Calculated properties

According to HISS, MgSc2Rh (P4mm, no. 99) (at 6 GPa) (remark: without LO-TO splitting) has a maximum zone-center phonon frequency (no LO-TO splitting) of 334 1/cm. According to DFT-LDA, B7NSb6 (R3) has a mean atomic volume of 15.3 Å^3/atom. According to HSE06+D3, GaBr2I (P-1, no. 2) (at 6 GPa) (remark: without LO-TO splitting) has a maximum zone-center phonon frequency (no LO-TO splitting) of 329 1/cm. At the r2SCAN+SOC level, HfZr2Co3Zn3In3 (Imm2, no. 44) (+1% (001) biaxial strain) shows a strain energy of 1.086 meV/atom and an average in-plane normal stress (+ tensile, − compressive) of 1.103 GPa. At the GGA-PBEsol level, Ca6Se3O2 (C2/m, no. 12) (-1% (001) biaxial strain) shows a lowest zone-center optical phonon frequency (negative if imaginary) of 82.02 1/cm. At the r²SCAN level, AuGeTaO5 (C2/c, no. 15) shows an orientationally averaged effective hole mass (harmonic average) of 3.640 mₑ. According to HSE, MgSc2HfN4 (P2/m, no. 10) (ε = +3% along [100], all other strain components zero) has a computed energy gap of 0.70 eV. According to GGA-PBEsol, CaTiAu2Ge (I-4m2, no. 119) has an elastic tensor component C33 of 132.5 GPa, an elastic tensor component C44 of 34.48 GPa, an unscreened plasma energy averaged over polarisation directions of 2.825 eV, a free-carrier plasma energy in the ab plane of 2.947 eV, an unscreened plasma frequency along c of 2.561 eV and an orientationally averaged ρλ figure of merit of 23.44 10⁻¹⁶ Ω m². According to HSE, Ba2AuCu (R3m, no. 160) has a mean density of states in a window of roughly ±0.2 eV centred on EF of 0.501 states/eV per atom, a mean Fermi velocity ⟨vF⟩ of 3.892 10⁵ m/s, a G_VRH of 7.95 GPa, an E_Hill of 20.79 GPa, an elastic tensor component C11 of 43.03 GPa and an elastic tensor component C12 of 18.16 GPa. At the vdW-DF level, Cu2MgSnSSe3 (Cm, no. 8) (remark: doubtful: it includes the strain energy of another functional's geometry) shows a formation enthalpy of -0.54 eV/atom. According to rev-vdW-DF2, Zr2Mo2C3Si (Imm2, no. 44) (remark: doubtful: it includes the strain energy of another functional's geometry) has a formation enthalpy of -0.14 eV/atom. According to AM05, C3Si2 (I4_1/amd, no. 141) has a mean density of states in a window of roughly ±0.2 eV centred on EF of 0.130 states/eV per atom. At the GGA-PBEsol level, HfSnO4 (Cmmm) (-4.5% biaxial strain in the (001) plane, other dimensions held) shows a strain energy of 79.88 meV/atom and an average in-plane normal stress (+ tensile, − compressive) of -25.16 GPa. According to TPSS, Pb4HgSTe4 (R3m) (remark: doubtful: it includes the strain energy of another functional's geometry) has a formation enthalpy of -0.19 eV/atom. According to HSE, Ca3SbBrCl2 (P4/mmm, no. 123) has a computed energy gap of 2.63 eV. According to GGA-PBEsol, PbSbNO2 (Ima2, no. 46) has a formation enthalpy of -0.58 eV/atom. According to SevenNet-0 (machine-learned potential), CaMoN2 (P6_3/mmc, no. 194) has an elastic tensor component C44 of 121.8 GPa, a ν (Hill average) of 0.370, a longitudinal acoustic velocity (polycrystalline average) of 8.967 km/s, a transverse acoustic velocity vT in polycrystalline form of 4.069 km/s and a θD from the mean sound velocity of 619.5 K. According to PET-OMAD-S (machine-learned potential), C40 CrSi2 (P6_222, no. 180) has an elastic tensor component C44 of 129.4 GPa, a ν (Hill average) of 0.214, a longitudinal acoustic velocity (polycrystalline average) of 8.704 km/s, a transverse acoustic velocity vT in polycrystalline form of 5.248 km/s and a θD from the mean sound velocity of 763.3 K. In experiments on CrSi2 (P6222), the C44 is 149.1 GPa (single crystal), the Poisson's ratio is 0.16 (single crystal) and the Debye temperature is 793 K (single crystal, from elastic constants, from the single-crystal elastic constants of Nakamura). At the rVV10 level, Ta2Se (P4/nmm, no. 129) (remark: without LO-TO splitting) shows a maximum zone-center phonon frequency (no LO-TO splitting) of 203 1/cm. According to r2SCAN+SOC, HfZr2NbN4 (P3m1, no. 156) has a mean atomic volume of 11.6 Å^3/atom. At the PET-OMAD-S (machine-learned potential) level, BiCuSeO (P4/nmm, no. 129) (-0.75% (001) biaxial strain) shows a mean atomic volume of 16.8 Å^3/atom. According to optB88-vdW, HfTiSe2Te2 (P2/m) has a mean atomic volume of 27.4 Å^3/atom. According to r²SCAN, MoP4 (C2/m, no. 12) has a mass density of 4.466 g cm⁻³, an average nearest-neighbor distance ⟨dNN⟩ of 2.243 Å, a unit cell dimension a of 10.06 Å, a lattice parameter b of 3.298 Å, a lattice constant c of 5.200 Å and an angle between the a and c axes of the conventional cell of 108.7 degrees. According to PET-OMAD-S (machine-learned potential), In3S (R-3m, no. 166) has a mean atomic volume of 24.5 Å^3/atom.